Calculated properties

Measurements on ZrO2 (P21/c) find a formation enthalpy of -1101 kJ/mol, or -3.802 eV per atom (at 298.15 K). Calculations on t-zirconia with DFT-PBEsol yield an enthalpy of formation of -3.53 eV/atom.

Measurements on Yb (Fm-3m) find a work function of 2.59 eV (approximate, photoelectric). With DFT-r2SCAN, we obtain for the (001) surface of fcc Yb (Fm-3m) (16.1 Å film) a work function Φ of 2.59 eV.

In experiments on HfMn2 (P63/mmc), the formation enthalpy is -61 kJ/mol, or -0.21 eV per atom (give or take 0.021, by direct synthesis calorimetry). Calculations on HfMn2 (P63/mmc) with DFT-r2SCAN (remark: doubtful: it includes the strain energy of another functional's geometry) yield an enthalpy of formation of 0.03 eV/atom.

With DFT-PBEsol, we obtain for a substitutional P impurity at the C site in In4CN3 (Pm-3m) (1-in-4 replacement) a substitution energy of -1.55 eV.